Within DFT-PBEsol, AlB2-type titanium diboride is found to have a DOS within ~0.4 eV of EF of 0.129 states/eV per atom, a Drude plasma energy ħω_p averaged over directions of 3.645 eV, a basal-plane Drude plasma energy ħω_p of 3.752 eV, a c-axis Drude plasma frequency of 3.421 eV, a direction-averaged ρλ of 22.45 10⁻¹⁶ Ω m² and a ρλ figure of merit for basal-plane transport of 20.55 10⁻¹⁶ Ω m².

The (10-10) surface of BiPd [P63/mmc] (3.7 Å film) was studied in DFT-PBEsol, where its electron work function equals 4.72 eV.

Within DFT-PBEsol, Al substituting for Co (site 3 of 6) in Co3Zn2 [P3m1] (5.56% Al doping) is found to have a lattice parameter a of 2.542 Å, a lattice constant c of 20.55 Å, a mean dopant–neighbour distance over the 12 closest atoms of 2.546 Å and a volume change per atom of 0.845 %.

TaSiC2 [P63mc] was studied in PET-OMat-S (machine-learned potential), where its mean atomic volume equals 12.4 Å3/atom.

Within DFT-PBE, the (110) surface of LuAuSn [F-43m] (9.4 Å film) is found to have an electron work function of 3.94 eV.

Within DFT-PBEsol, Ni substituting for Ag (site 1 of 2) in silver oxide (Ag2O) [Cmme] (+1.6% biaxial strain in the (110) plane, 1/16 doping) is found to have a total magnetic moment per cell of 1 μB and a maximum atom-resolved spin moment of 0.743 μB.

Experiment gives GaS (P63/mmc) a volume of 21.57 Å³/atom (diffraction). GaS [P-6m2] was studied in DFT (LDA), where its mean atomic volume equals 20.5 Å3/atom.

Within DFT-PBEsol, the (001) surface of galena (lead sulfide) [Fm-3m] (film thickness 14.8 Å) is found to have a surface energy γ of 0.26 J/m².

Within HSE06@PBE, the (100) surface of Ge2Si [C2/m] (d_slab = 5.9 Å, hydrogen termination) is found to have a theoretical bandgap energy of 2.11 eV.

Within vdW-DF-C09, Hf substituting for Nb in NbMoB4 [P6/mmm] (1 in 4) is found to have a DOS within ~0.4 eV of EF of 0.374 states/eV per atom.

As measured, SiO2 (amorphous, fused silica) has a mean surface energy of 0.3 J/m² (approximate, solid-vapour). Within PBE+D4, the (110) surface of beta-cristobalite silica [I-42d] (film thickness 8.9 Å) is found to have a surface energy γ of 2.08 J/m².

Mo substituting for Nb in yttrium niobate (YNbO4) [P2/c] (on 1 of 4 sublattice sites) was studied in DFT (r2SCAN), where its lattice parameter a equals 5.103 Å, its cell parameter along the b axis equals 5.431 Å, its lattice constant c equals 5.308 Å, its mean dopant–neighbour distance over the 4 closest atoms equals 1.893 Å and its volume change per atom equals -0.204 %.

Within DFT-PBEsol, the (11-20) surface of lithium indium telluride (LiInTe2) [P3m1] (film thickness 11.3 Å) is found to have a VBM depth below vacuum of 5.38 eV.

Within DFT-PBEsol, the (110) surface of FeCoNiAl [P4mm] (6.1 Å film) is found to have a magnetic moment of 1.07 μB per atom.

Within MACE-MPA-0 (machine-learned potential), LaY2LuO6 [Cm] is found to have a modulus of rigidity (Hill average) of 43.37 GPa, a Hill Young's modulus EH of 113.8 GPa, a highest Γ-point phonon frequency of the simulation cell of 566.9 cm-1, a ΔE_mix vs. Cm La3LuO6 and Cm Y3LuO6 of 13.25 meV per atom, a Poisson's ratio νH in the Hill approximation of 0.312 and a longitudinal sound speed in the polycrystalline material of 4.833 km/s.

La4Ru2MnFeSi4 [I-42m] was studied in MACE-MPA-0 (machine-learned potential), where its modulus of rigidity (Hill average) equals 28.61 GPa, its Hill Young's modulus EH equals 70.73 GPa, its highest Γ-point phonon frequency of the simulation cell equals 312.7 cm-1 and its ΔE_mix vs. P-4m2 La2RuFeSi2 and P-4m2 La2RuMnSi2 equals -0.282 meV per atom.